Formula; Space group; Case; Functional; Result; measured
GaSbSe₂Te; R3m, #160; -; PBE+D3(BJ); lowest zone-center optical phonon frequency (negative if imaginary) 39.71 cm⁻¹; -
LaCuS₂; P2₁/c, #14; uniaxial strain ∥ [010]: +2%; DFT-PBEsol; calculated minimum direct energy gap 1.113 eV; -
rhombohedral KNbO₃; -; -; DFT-PBE; cell volume per atom 13.4 Å³ per atom; KNbO3 (P4mm): volume 12.98 Å³/atom (diffraction)
LiCoOS; R3m, #160; pressurized to 8 GPa; PET-OMat-S (machine-learned potential); cell volume per atom 10.5 Å³ per atom; -